DFT results

HSE06 run on melilite-type Ca2ZnGe2O7 finished: computed smallest direct gap = 4.879 eV
PET-OMat-S (machine-learned potential) run on Se2 Sr1 Te1 in P4mm, tetragonal finished: shear modulus (Hill average) = 10.26 GPa, Young's modulus (Hill average) = 28.24 GPa, elastic constant C11 = 74.82 GPa, elastic constant C12 = 61.60 GPa, elastic constant C13 = 9.35 GPa, elastic constant C33 = 55.94 GPa
r2SCAN run on Cs2AuBi in Cmcm, +3% biaxial strain in the (001) plane finished: energy relative to the unstrained cell = 5.637 meV/atom, mean in-plane stress, positive in tension = 0.664 GPa
RPA@r2SCAN run on A15 Ta3Au (remark: doubtful: it includes the strain energy of another functional's geometry) finished: energy of formation = -0.03 eV per atom
SCAN0 run on La1 O2 in C2/m, monoclinic finished: computed band gap = 6.43 eV
rev-vdW-DF2 run on ScBi3Se4Te2 in Cm finished: density = 6.912 g/cm³, mean distance to the nearest neighbour = 2.853 Å, lattice constant a = 19.77 Å, lattice constant b = 4.149 Å, lattice constant c = 7.327 Å, β of the conventional cell = 96.45 °
r2SCAN run on Al3 Ni1 Pt1 Rh1 in P4mm, tetragonal, uniaxially strained by +1.2% along [110] finished: density of states within about 0.2 eV of the Fermi level = 0.379 states/eV per atom, energy relative to the unstrained cell = 0.936 meV/atom, uniaxial stress, positive in tension = 1.841 GPa
PBEsol+DMFT run on Co2 Cu3 Pd2 in Imm2, orthorhombic, uniaxially strained by +1% along [100] finished: largest lasting moment of a d shell in the paramagnet = 1.717 μB, largest instantaneous moment of a d shell = 1.891 μB
HSE06+D3 run on fcc argon in Fm-3m, cubic finished: volume = 44.1 Å³ per atom
HSE06 run on As2 Ga1 In5 Sb4 in Pm, monoclinic, uniaxially strained by -0.5% along [010] finished: computed band gap = 0.00 eV
DD-RSH-CAM run on Al3 Ga1 Mg2 O8 in R3m, rhombohedral, +2.4% (10-10) biaxial strain finished: computed band gap = 6.94 eV
r2SCAN+D4 run on C20H20F6O4PS12 in P-1, triclinic, uniaxially strained by +1.5% along [010] finished: volume = 11.9 Å³ per atom [experiment: unstrained C20H20F6O4PS12 (P-1): volume 12.20 Å³/atom (293 K, diffraction)]